{"compound": "tetragonal RuPtGa₂", "space_group": "P4/mmm, No. 123", "method": "DFT (LDA)", "DOS(E_F) [states/eV per atom]": 0.258, "average Fermi velocity [10⁵ m/s]": 7.580}
{"compound": "trigonal Sn₂GeTe₃", "space_group": "P-3m1, No. 164", "system": "shear strain of +3.6% between the [1-100] and [0001] directions", "method": "optB88-vdW", "elastic strain energy [meV per atom]": 5.728, "stress in shear [GPa]": 1.586}
{"compound": "rhombohedral MgSiO₃", "space_group": "R3c, No. 161", "system": "-2.4% strain along [1-100], no Poisson relaxation", "experimental value": "unstrained MgSiO3 (R-3): highest zone-centre phonon = 802 cm⁻¹ (powder, 293 K, Raman spectroscopy)", "method": "MACE-MPA-0 (machine-learned potential)", "remark": "without LO-TO splitting", "top zone-centre optical mode [cm-1]": 849}
{"compound": "rhombohedral Fe₂PtNi₂", "space_group": "R-3m, No. 166", "method": "DFT-PBEsol", "net spin moment [Bohr magnetons per atom]": 1.39}
{"compound": "B2 IrAl", "space_group": "Pm-3m, No. 221", "method": "DFT-PBE", "bulk modulus B_0 [GPa]": 230}
{"compound": "rhombohedral NbCu", "space_group": "R-3m, No. 166", "method": "DFT-PBEsol", "average DOS within approximately ±0.2 eV of the Fermi level [states/eV per atom]": 0.869, "average Fermi velocity [10⁵ m/s]": 5.309}
{"compound": "ZnTe", "space_group": "F-43m", "system": "-2% biaxial strain in the (110) plane", "experimental value": "unstrained ZnTe (F-43m): highest zone-centre phonon = 176.8 cm⁻¹ (inelastic neutron scattering at room temperature)", "method": "DFT-PBE", "remark": "without LO-TO splitting", "top zone-centre optical mode [cm-1]": 180}
{"compound": "3C-Ag", "experimental value": "volume = 17.05 Å³/atom (293 K, diffraction)", "method": "DFT-PBEsol", "mean atomic volume [Å3/atom]": 16.6}
{"compound": "orthorhombic Ba₂SrZr₃O₉", "space_group": "Cmmm, No. 65", "system": "under an applied pressure of 20 GPa", "method": "DFT-PBEsol", "calculated bandgap [eV]": 3.32}
{"compound": "hexagonal Tm₃Fe₁₁B₄", "space_group": "P6/mmm, No. 191", "method": "DFT-PBE", "a [angstrom]": 5.008, "c [angstrom]": 10.06}
{"compound": "monoclinic ordered Hg₀.₅Zn₀.₅S", "space_group": "Cm, No. 8", "system": "+0.75% isotropic strain within the (010) plane", "method": "DFT-PBEsol", "elastic strain energy [meV per atom]": 0.732, "average in-plane stress (tensile positive) [GPa]": 0.776}
{"compound": "rhombohedral YAuO₃", "space_group": "R32, No. 155", "method": "DFT-PBEsol", "calculated density [g/cm^3]": 8.077, "nearest-neighbor distance averaged over all atoms [angstrom]": 2.176, "a [angstrom]": 5.445, "c [angstrom]": 16.04, "mean bond length between the Au site and its 6 nearest neighbours [angstrom]": 2.214}